We ran DFT (r2SCAN) on the TiVGe(001) surface (space group No. 62) (film 8.0 angstroms in thickness) and found that its surface energy is 2.48 J/m2.
When Na2SnI2Cl2 (space group Cmmm) is calculated with DFT (LDA), the volume is 29.3 Å³/atom.
We ran DFT-PBEsol on the LiCaGaN2(010) surface (space group No. 14) (film 10.3 angstroms in thickness) and found that its electron affinity is 2.17 eV.
We ran DFT (r2SCAN) on CoIn8 (space group No. 189) and found that its density of states within about 0.2 eV of the Fermi level is 0.428 states/eV per atom.
We ran DFT-PBEsol on the Si(As) defect (8-fold site) in La2Ir4InAs3 (space group No. 115) (substituted fraction x = 1/12) and found that its density of states within about 0.4 eV of the Fermi level is 0.520 states/eV per atom.
We ran hybrid DFT (HSE06) on the Pt(Nb) defect in ferroelectric LiNbO3 (substituted fraction x = 1/8) and found that its calculated widest gap near the Fermi level is 2.134 eV, its calculated gap between filled and empty levels is 0.932 eV, its net spin moment of the cell is 1 μB and its largest spin moment on one atom is 0.412 μB. Experimentally, undoped LiNbO3 (R3c) has an optical gap of 3.81 eV (optical absorption).
We ran rMS-RPBEl on a neutral Xe interstitial in SrPtTeO6 (space group P312) (27-atom cell, from the pure elements) and found that its formation energy is 5.90 eV.
We ran r2SCAN+rVV10 on the Cl(O) defect (site 1 of 3) in Ca2Co3O8 (space group No. 12) (substituted fraction x = 1/16) and found that its density of states within about 0.4 eV of the Fermi level is 0.284 states/eV per atom, its spin polarisation near the Fermi level is -90.04 %, its net spin moment of the cell is 5 μB and its largest spin moment on one atom is 0.722 μB.
When Mg substituting for In in InGaSSe (space group P2/m) (1 in 8) is calculated with DFT (LDA) (remark: doubtful: it includes the strain energy of another functional's geometry), the substitution energy is -0.16 eV.
When the Ti2W2C3(001) surface (space group No. 12) (film 10.3 angstroms in thickness) is calculated with r2SCAN+SOC, the density of states within about 0.2 eV of the Fermi level is 0.430 states/eV per atom.
When Ag4CuIn (space group P4/mmm) is calculated with DFT-PBEsol, the density of states within about 0.4 eV of the Fermi level is 0.295 states/eV per atom.
When the (11-20) surface of Zr2Ti2CN3 (space group R3m) (4.7 Å film) is calculated with DFT (r2SCAN), the density of states within about 0.2 eV of the Fermi level is 0.367 states/eV per atom.
We ran optB88-vdW on the neutral N(i) defect in PtAg7 (space group No. 225) (Pt-rich limit, 32-atom supercell) (remark: doubtful: it includes the strain energy of another functional's geometry) and found that its formation energy is 3.03 eV.
When Mg4Y3Cu2 (space group C2/m) is calculated with hybrid DFT (HSE06) (remark: doubtful), the density of states within about 0.2 eV of the Fermi level is 0.437 states/eV per atom.
When the (101) surface of Hf5MoRu4 (space group P4/mmm) (9.5 Å film) is calculated with DFT-PBEsol, the work function is 3.83 eV.
When the Li(Ta) defect in M-type LuTaO4 (substituted fraction x = 1/4) is calculated with hybrid DFT (HSE06), the calculated widest gap near the Fermi level is 2.834 eV, the calculated gap between filled and empty levels is 2.445 eV, the net spin moment of the cell is 4 μB and the largest spin moment on one atom is 0.801 μB.
When the perovskite ScCrO3(001) surface (film 5.0 angstroms in thickness) is calculated with HISS (remark: not the ground state), the ionization energy is 7.18 eV.
We ran optB88-vdW on the Sc2ZrZn(110) surface (space group No. 123) (film 6.8 angstroms in thickness) and found that its density of states within about 0.2 eV of the Fermi level is 1.572 states/eV per atom.
We ran vdW-DF3-opt2 on the Li(Sb) defect in famatinite Cu3SbS4 (substituted fraction x = 1/4) (remark: doubtful: it includes the strain energy of another functional's geometry) and found that its substitution energy is -0.84 eV.
We ran r2SCAN+rVV10 on the CrTiZrN3(110) surface (space group No. 107) (film 8.7 angstroms in thickness) and found that its net magnetic moment is 0.46 μB/atom.
We ran HISS on the VMo4Ir5(110) surface (space group No. 123) (film 7.7 angstroms in thickness) and found that its calculated band gap is 0.00 eV.
We ran vdW-DF-cx on the Cu3Au-type CrPt3(311) surface (film 3.5 angstroms in thickness) and found that its net magnetic moment is 0.80 μB/atom.
We ran DFT (r2SCAN) on the In(Ga) defect (4-fold site) in BaAu2Ga2 (space group No. 129) (substituted fraction x = 1/16) and found that its density of states within about 0.4 eV of the Fermi level is 0.507 states/eV per atom.
When the Al(Si) defect (site 2 of 2) in ordered Sn1.5Si1.5N4 (space group No. 5) (substituted fraction x = 1/6) is calculated with B3PW91, the calculated gap between filled and empty levels is 0.000 eV, the net spin moment of the cell is 1 μB and the largest spin moment on one atom is 0.141 μB.